- Zr4Cr3N7 (C2/m): HSE total magnetic moment per atom 0.57 μ_B/atom
- Pb2SSe, two-dimensional crystal, strained +2% along both in-plane axes: r²SCAN m_e* 0.17 m0
- half-Heusler ScPdSb (F-43m), +2.25% biaxial strain in the (110) plane, other dimensions held: SevenNet-l3i5+D3(BJ) (machine-learned potential) elastic strain energy 14.80 meV atom⁻¹, avg. in-plane stress (+ = tension) 4.712 GPa
- W2CoB2 (Immm): GGA-PBEsol largest B–ligand distance in the first coordination shell 2.064 Å
- L12 Pd3Au (Pm-3m), under biaxial strain of -1% in the (110) plane: GGA-PBEsol (remark: doubtful) mean Fermi velocity ⟨v_F⟩ 2.581 10⁵ m/s
- β-bismuth oxide: GGA-PBEsol V/N 16.8 Å³/atom [experiment: volume = 16.91 Å³/atom (diffraction)]
- Sr2PdO3 (Immm), under biaxial strain of +1.2% in the (001) plane: r²SCAN V/N 15.4 Å³/atom [experiment: unstrained Sr2PdO3 (Immm): volume = 15.05 Å³/atom (diffraction)]
- chromium(III) chloride, two-dimensional crystal, strained +2% along both in-plane axes: GGA-PBEsol electron affinity 4.91 eV
- VW3MoC4N (Cm): r²SCAN V/N 10.1 Å³/atom
- Ti3MoSi4 (Pm), under uniaxial strain of +3% in the [010] direction, other dimensions fixed: GGA-PBE average nearest-neighbor distance 2.503 Å, smallest first-neighbour distance of molybdenum 2.556 Å, largest Mo–ligand distance in the first coordination shell 2.701 Å
- HfSi2O6 (C222), on the lattice of TiSi2O6: GGA-PBEsol (remark: doubtful) hole effective mass (harmonic mean over directions) 1.683 m0
- Mg5HgO6 (C2/m): SevenNet-0 (machine-learned potential) modulus of rigidity (Hill average) 57.21 GPa, polycrystalline Young's modulus (Hill) 152.2 GPa, Poisson's ratio (Hill) 0.331, longitudinal sound velocity v_l (polycrystalline) 6.442 km s⁻¹, polycrystalline shear wave velocity 3.241 km s⁻¹, θ_D from elastic constants 492.2 K
- Ge2BiSbTe5 (R3m), pressure: 1.5 GPa: HSE (remark: doubtful: the step to a band edge, which was taken from another method's bands, may not hold here) theoretical lowest direct bandgap 0.397 eV
- InAl2Sb3 (P3m1), +0.5% axial strain in the [0001] direction: GLLB-SC theoretical lowest direct bandgap 1.421 eV
- Ga3P2As (P3m1), +1.5% axial strain in the [0001] direction: HSE06@PBE theoretical E_gap 1.95 eV
- ZrFeP (Pnma): GGA-PBE V/N 14.0 Å³/atom